Computed values

Within r²SCAN, NbPO4 [Cmcm] is found to have a highest magnetic moment on any atom of 0.61 μB, a μ_0M of 0.00 T and a lowest energy among non-FM spin configurations, referenced to FM of -86 meV per magnetic atom.
Co4MnSc [F-43m] was studied in r²SCAN, where its highest magnetic moment on any atom equals 3.84 μB, its μ_0M equals 1.48 T, its unsigned degree of spin polarisation at E_F equals 77 % and its lowest energy among non-FM spin configurations, referenced to FM equals 121 meV per magnetic atom.
Within r²SCAN, Bi2Rh5Mg2Lu [R-3m] is found to have a highest magnetic moment on any atom of 0.37 μB, a μ_0M of 0.11 T, an unsigned degree of spin polarisation at E_F of 30 % and a lowest energy among non-FM spin configurations, referenced to FM of -0.1 meV per magnetic atom.
MoTaBa2O6 [P42/mmc] was studied in r²SCAN, where its highest magnetic moment on any atom equals 1.27 μB, its μ_0M equals 0.00 T and its unsigned degree of spin polarisation at E_F equals 0.0 %.
NpSc2Se6 [Cmcm] was studied in r²SCAN, where its highest magnetic moment on any atom equals 3.28 μB and its unsigned degree of spin polarisation at E_F equals 78 %.
ScFe2O6 [P-31m] was studied in PBE, where its highest magnetic moment on any atom equals 1.75 μB, its μ_0M equals 0.00 T and its lowest energy among non-FM spin configurations, referenced to FM equals -24.4 meV per magnetic atom.
Within r2SCAN+U+rVV10, WMnMgBr7 [P2] is found to have a highest magnetic moment on any atom of 4.53 μB, a μ_0M of 0.00 T and a lowest energy among non-FM spin configurations, referenced to FM of -1.3 meV per magnetic atom.
Mn2MgNaTe4 [I-4] was studied in PBE, where its highest magnetic moment on any atom equals 4.09 μB, its μ_0M equals 0.38 T, its unsigned degree of spin polarisation at E_F equals 100 % and its lowest energy among non-FM spin configurations, referenced to FM equals 0.0 meV per magnetic atom.
When NiFe3N (fcc) is measured, the saturation moment per atom is 1.43 μB. NiFe3N [P4/mmm] was studied in PBE, where its highest magnetic moment on any atom equals 3.02 μB, its μ_0M equals 1.75 T, its unsigned degree of spin polarisation at E_F equals 35 % and its lowest energy among non-FM spin configurations, referenced to FM equals 73 meV per magnetic atom.
Within r²SCAN, NaNi2FeO6 [Cmcm] is found to have a highest magnetic moment on any atom of 1.62 μB, a μ_0M of 0.10 T, an unsigned degree of spin polarisation at E_F of 100 % and a lowest energy among non-FM spin configurations, referenced to FM of 41 meV per magnetic atom.
Within r2SCAN+U, FeBa3O5 [Fmmm] (remark: the magnetic order is undecided) is found to have a highest magnetic moment on any atom of 3.16 μB, a μ_0M of 0.30 T, an unsigned degree of spin polarisation at E_F of 100 % and a lowest energy among non-FM spin configurations, referenced to FM of 1 meV per magnetic atom.
As measured, MnBaAsF (P4/nmm) has an ordered moment of 3.65 μB (tetragonal ZrCuSiAs-type, for Mn, 4 K, neutron powder diffraction). MnBaAsF [P4/nmm] was studied in r²SCAN, where its highest magnetic moment on any atom equals 4.02 μB, its μ_0M equals 0.00 T and its lowest energy among non-FM spin configurations, referenced to FM equals -422 meV per magnetic atom.
Within r²SCAN, Fe4LaSi12 [Im-3] (remark: the magnetic order is undecided) is found to have a highest magnetic moment on any atom of 0.45 μB, a μ_0M of 0.00 T, an unsigned degree of spin polarisation at E_F of 0.0 % and a lowest energy among non-FM spin configurations, referenced to FM of -3 meV per magnetic atom.
Zn2Fe6CN [Amm2] was studied in r²SCAN, where its highest magnetic moment on any atom equals 2.48 μB, its μ_0M equals 0.00 T, its unsigned degree of spin polarisation at E_F equals 0.0 % and its lowest energy among non-FM spin configurations, referenced to FM equals -57 meV per magnetic atom.
PdMnK2Cl6 [P21/m] was studied in r2SCAN+U, where its highest magnetic moment on any atom equals 4.40 μB, its μ_0M equals 0.00 T and its lowest energy among non-FM spin configurations, referenced to FM equals -70 meV per magnetic atom.
Within r2SCAN+U, LiCrVO4 [Imma] (remark: the magnetic order is undecided) is found to have a highest magnetic moment on any atom of 2.41 μB, a μ_0M of 0.00 T and a lowest energy among non-FM spin configurations, referenced to FM of -16 meV per magnetic atom.
Within r²SCAN, sodium hexachlorotitanate(III) [Pmma] is found to have a highest magnetic moment on any atom of 0.78 μB, a μ_0M of 0.05 T and a lowest energy among non-FM spin configurations, referenced to FM of 0.0 meV per magnetic atom.
VSBr [Pmmn] was studied in r2SCAN+rVV10, where its highest magnetic moment on any atom equals 1.78 μB and its μ_0M equals 0.35 T.
FeMn2O3F [R-3m] was studied in r2SCAN+U, where its highest magnetic moment on any atom equals 4.15 μB, its μ_0M equals 0.71 T and its lowest energy among non-FM spin configurations, referenced to FM equals -234 meV per magnetic atom.
Within r²SCAN, HfMnN2 [P3m1] is found to have a highest magnetic moment on any atom of 3.62 μB, a μ_0M of 0.00 T and a lowest energy among non-FM spin configurations, referenced to FM of -333 meV per magnetic atom.
Within r²SCAN, IrNa2O4 [P2/c] is found to have a highest magnetic moment on any atom of 0.92 μB, a μ_0M of 0.00 T and a lowest energy among non-FM spin configurations, referenced to FM of -150 meV per magnetic atom.
AlCo4MnSc2 [P4/mmm] was studied in r²SCAN, where its highest magnetic moment on any atom equals 3.47 μB, its μ_0M equals 0.00 T, its unsigned degree of spin polarisation at E_F equals 0.0 % and its lowest energy among non-FM spin configurations, referenced to FM equals -46 meV per magnetic atom.
Cr2RbF6 [Pnma] was studied in r2SCAN+U, where its highest magnetic moment on any atom equals 3.10 μB, its μ_0M equals 0.62 T and its lowest energy among non-FM spin configurations, referenced to FM equals 1 meV per magnetic atom.
Within r2SCAN+U, VMgSiO4 [Cmcm] is found to have a highest magnetic moment on any atom of 2.26 μB, a μ_0M of 0.00 T and a lowest energy among non-FM spin configurations, referenced to FM of -81 meV per magnetic atom.
Cs2FeSnF6 [Immm] was studied in r2SCAN+U, where its highest magnetic moment on any atom equals 3.49 μB, its μ_0M equals 0.00 T and its lowest energy among non-FM spin configurations, referenced to FM equals -2 meV per magnetic atom.
Ga4MnW [P6422] was studied in r²SCAN, where its highest magnetic moment on any atom equals 3.38 μB, its μ_0M equals 0.39 T, its unsigned degree of spin polarisation at E_F equals 75 % and its lowest energy among non-FM spin configurations, referenced to FM equals 19 meV per magnetic atom.
Within r²SCAN, OsAgO3 [R-3c] is found to have a highest magnetic moment on any atom of 1.02 μB and a μ_0M of 0.00 T.
Within r²SCAN, FeCrP2 [P21/m] is found to have a highest magnetic moment on any atom of 1.88 μB, a μ_0M of 0.00 T, an unsigned degree of spin polarisation at E_F of 0.0 % and a lowest energy among non-FM spin configurations, referenced to FM of -27 meV per magnetic atom.
CsVH3 [P4/mmm] was studied in r2SCAN+rVV10, where its highest magnetic moment on any atom equals 1.09 μB, its μ_0M equals 0.00 T, its unsigned degree of spin polarisation at E_F equals 0.0 % and its lowest energy among non-FM spin configurations, referenced to FM equals -123 meV per magnetic atom.
Within r²SCAN, Sr7P2N8 [Cmce] is found to have a highest magnetic moment on any atom of 0.21 μB, a μ_0M of 0.00 T, an unsigned degree of spin polarisation at E_F of 0.0 % and a lowest energy among non-FM spin configurations, referenced to FM of -18 meV per magnetic atom.
Within r2SCAN+U, FeMnBiSrO6 [R3] is found to have a highest magnetic moment on any atom of 3.92 μB, a μ_0M of 0.80 T and a lowest energy among non-FM spin configurations, referenced to FM of 7 meV per magnetic atom.
MgCo7 [Im-3m] was studied in r²SCAN, where its highest magnetic moment on any atom equals 2.09 μB, its μ_0M equals 1.62 T, its unsigned degree of spin polarisation at E_F equals 51 % and its lowest energy among non-FM spin configurations, referenced to FM equals 162 meV per magnetic atom.